When NaNbO3 (Pbcm) is measured, the smallest direct gap is 4.45 eV (295 K, spectroscopic ellipsometry). TASK predicts that NaNbO3 (P4mm) has a calculated minimum direct energy gap of 3.486 eV.
In experiments on Kr (solid, Fm-3m) at ambient pressure, the band gap is 11.7 eV (from Wannier series limit, n=2 and 3 lines, optical exciton series). HSE06+D3 predicts that Kr (R-3m) (at p = 8 GPa) has a calculated minimum direct energy gap of 9.308 eV and an enthalpy relative to the fcc phase of -0.11 meV per atom.
evGW0@r²SCAN predicts that a nanosheet of W2S2SeTe has a calculated minimum direct energy gap of 2.435 eV.
HSE06 gives Pb3Sn3S4Se2 (P3m1) (remark: doubtful: the cells may differ in a second way, such as a distortion that only some of them made, so their differences needn't come from the stated change) a calculated minimum direct energy gap of 0.405 eV.
Experimentally, LiBr (Fm-3m) has a band gap of 7.9 eV. PBEsol predicts that rocksalt LiBr (Fm-3m) has a calculated minimum direct energy gap of 4.998 eV.
HSE06 predicts that Cd2SeTe (P3m1) (applied [0001]–[11-20] shear of +4.5%) has a calculated minimum direct energy gap of 1.019 eV, a strain energy per atom of 2.601 meV per atom and a shear stress of 0.576 GPa.
rev-vdW-DF2 gives C14H4Se12 (P2_1) (at the lattice parameters of C14H4S12) a calculated minimum direct energy gap of 0.882 eV.
PBE0-1/3 predicts that C22H14N2O2S (C2/c) (+1.6% (100) biaxial strain) has a calculated minimum direct energy gap of 3.818 eV.
vdW-DF-C09 predicts that Pb2CdO3 (I4/mmm) has a calculated minimum direct energy gap of 1.064 eV.
B3PW91 gives MgCu2F8 (I422) a calculated minimum direct energy gap of 3.670 eV and a median photon energy of the optical transitions of 6.838 eV.
PBEsol predicts that Cs3SF (Pm-3m) (on the lattice of Rb3SF) has a calculated minimum direct energy gap of 2.487 eV.
rVV10 gives C4F12O5Sb2 (C2/c) (at p = 4 GPa) a calculated minimum direct energy gap of 3.623 eV.